Computed values

compound; space group; system; functional; remark; result; measured
Pt2CuAg(10-17); No. 166; -; r2SCAN+rVV10; -; surface energy 1.93 J/m2; -
spinel zinc iron oxide; -; -; HSE06; -; formation energy -1.70 eV/atom; formation enthalpy = -1.7347 eV/atom (298 K)
MgSnN2 (magnesium tin nitride); No. 156; -; HSE06; -; "calculated least direct gap 2.65 eV; calculated band gap with spin-orbit coupling 2.51 eV"; MgSnN2 (alloy, Fm-3m): band gap = 2.3 eV
Fe2C (diiron carbide); No. 58; (110) surface; r2SCAN; -; work function 4.15 eV; -
MgGa2S4 (magnesium gallium sulfide); No. 15; -; r2SCAN; -; bulk modulus 46 GPa; -
Mg3FeO4; Pm-3m; -; HSE06; the magnetic order is undecided; net magnetic moment 0.00 μB/atom; -
Cu2ScGaO4; P-3m1; -; HSE06; -; "calculated least direct gap 3.60 eV; density 5.33 g/cm³"; -
BaSc4Ru2Sn; Cmcm; compare: mixture; RPBE against the same mixture relaxed again; -; energy in RPBE above the mixture of its competing phases 7 meV per atom; -
Mg9W12(OH)2S24Cl16; No. 143; -; r2SCAN; -; volume 20.9 Å³/atom; -
GaGe31; I-43m; no spin; r2SCAN; -; formation energy 0.00 eV/atom; -
SrHgSn2P2; No. 164; -; r2SCAN+rVV10; -; "density 6.18 g/cm³; energy above competing phases 44 meV/atom; cohesive energy 3.26 eV/atom; states at Fermi level 0.23 per eV per atom"; -
Os2HfSn; No. 225; -; r2SCAN+rVV10; -; "shear modulus 133 GPa; Young's modulus 339 GPa"; -
Mg12TeS11; Pmmm; -; r2SCAN; -; net magnetic moment 0.00 μB/atom; -
MnFe3Co4; R-3m; -; r2SCAN, from the Fermi surface; -; mean plasma frequency 5.89 eV; -
Y4Hf5N10(10-2); No. 12; -; r2SCAN; -; work function 2.34 eV; -
Ti3PdPt3AlGe4; No. 160; -; r2SCAN; -; bulk modulus 154 GPa; -
CoAu7Bi4Sb12(0001); No. 148; nonmagnetic calculation; r2SCAN; perhaps lowered by a distortion; surface energy 0.51 J/m2; -
LiTa2S6(0001); No. 162; -; r2SCAN+D4; -; surface energy 0.16 J/m2; -
MnFeCo2; No. 123; -; r2SCAN; -; net magnetic moment 2.27 μB/atom; -
AgCuAl2Te4; No. 82; -; HSE06 with spin-orbit coupling; -; calculated band gap 1.91 eV; -
Pd6PtAu2Cd9; No. 65; -; r2SCAN; -; volume 17.3 Å³/atom; -
Ag23Hg(AsO4)7(SO4); P1; -; HSE06; -; net magnetic moment 0.00 μB/atom; -
pyrite-type PtBi2; Pa-3; no spin; r2SCAN+rVV10; -; bulk modulus 97 GPa; -
Ca2BiSbO6(01-12); No. 146; -; r2SCAN; -; surface energy 0.86 J/m2; -
tetragonal tantalum oxide phosphate; -; ion: H, by: interstitial, directions: 3; r2SCAN (on a learned potential's structures, which DFT didn't relax again where its forces were small, with any size correction from that potential's own relaxations); -; migration barrier for interstitial H in all three directions 1.22 eV; -
UTaN3(001); No. 62; -; r2SCAN; -; surface energy 1.48 J/m2; -
Rb3LiZn2Mo4O16; No. 122; -; r2SCAN; -; volume 16.1 Å³/atom; -
CaBeGe; No. 129; -; r2SCAN; -; formation energy -0.45 eV/atom; -
La2RuIr5(01-12); No. 164; -; r2SCAN+rVV10; -; surface energy 2.23 J/m2; -
LiMg2Zn3Be3ScSe10; Pm; -; r2SCAN; -; formation energy -1.14 eV/atom; -
Ac4SbSi2O8Br(100); No. 11; -; r2SCAN+rVV10; -; "semilocal ionisation energy 3.89 eV; semilocal electron affinity 1.36 eV"; -
SiH2S; No. 38; -; r2SCAN+rVV10; -; bulk modulus 17 GPa; -